According to rev-vdW-DF2, brucite-type H2CoO2 has a volume of 7.7 Å³/atom.
According to r2SCAN+rVV10, ordered W0.25Mo0.75Te2 in Imm2, #44 has a volume of 25.8 Å³/atom.
At the rVV10 level, B1 titanium monocarbide shows a volume of 10.3 Å³/atom. In the lab, it shows a volume of 10.13 Å³/atom (diffraction).
According to PBE+D3(BJ), AlB2N3 in P3m1, #156 has a volume of 10.2 Å³/atom.
At the PET-OMAD-S (machine-learned potential) level, Sr4Cd4Pb3Te3 in Cm (-1.5% biaxial strain in the (001) plane) shows a volume of 31.3 Å³/atom.
At the GGA-PBE level, Al8Cu4Lu in I4/mmm, #139 shows a volume of 15.2 Å³/atom.
According to GGA-PBE, ScAgSe2 in I41/amd, #141 (under uniaxial strain of -2% in the [110] direction) has a volume of 22.7 Å³/atom.
At the PBE+D3(BJ) level, PtTiS4 in P2/m, #10 shows a volume of 18.2 Å³/atom.
According to PET-OMat-S (machine-learned potential), HfVO4 in Pc (-1% biaxial strain in the (001) plane) has a volume of 10.8 Å³/atom.
According to r²SCAN, Na6AsPO8 in P23, #195 (pressurized to 7.5 GPa) has a volume of 11.9 Å³/atom.
According to GGA-PBE, Ga3CoTm2 in P63/mmc, #194 has a volume of 17.9 Å³/atom.
According to GFN1-xTB (tight binding), GaIn2N3 in Pm, #6 has a volume of 15.6 Å³/atom.